Simulation summary

formula	space group	system	functional	remark	volume [Å³/atom]	expt.
orthorhombic CuPt4Ta3	Pmmm	-	SG4	-	15	-
orthorhombic LaN3W	Pmc21	-	BEEF-vdW	-	13	-
rhombohedral ClF6K	R-3	ε_[11-20] = +1.5%, uniaxial	SevenNet-l3i5 (machine-learned potential)	doubtful	15	-
MgPd3Ni2	P-3m1	-	DFT (r2SCAN)	-	14	-
orthorhombic B2CoIr2Sc	Cccm	(010)-plane biaxial strain: -2%	GAM	-	12	-
cubic Ba2IrNiO6	Fm-3m	-	DFT (r2SCAN)	-	13	-
orthorhombic Ag2KO4Rb	Amm2	at 7.5 GPa	CHGNet 0.3.0 (machine-learned potential)	-	16	-
In2GaNSb2	P3m1	-	DFT (LDA)	-	25	-
triclinic AsGeHg2P3Sn	P1	-	DFT (r2SCAN)	-	25	-
NaZnTeH	R-3m	-	r2SCAN+D4	-	21	-
rhombohedral MoPd4	R-3m	-	MACE-MPA-0 (machine-learned potential)	-	15	-
monoclinic Br4HgPbTl2	C2/m	-	PET-OMat-S (machine-learned potential)	-	37	-
15R-CSi	R3m	ε_[11-20] = +1.6%, uniaxial	DFT-PBEsol	-	10	unstrained CSi (P3m1): volume 10.35 Å³/atom (diffraction)
MgHg4Se4Te	I-4m2	-	DFT (LDA)	-	29	-
tetragonal Al2CuPSe2	I-4m2	-	PET-OMat-S (machine-learned potential)	-	22	-
hexagonal C2GeW4Zn	P-6m2	-	DFT-PBEsol	-	13	-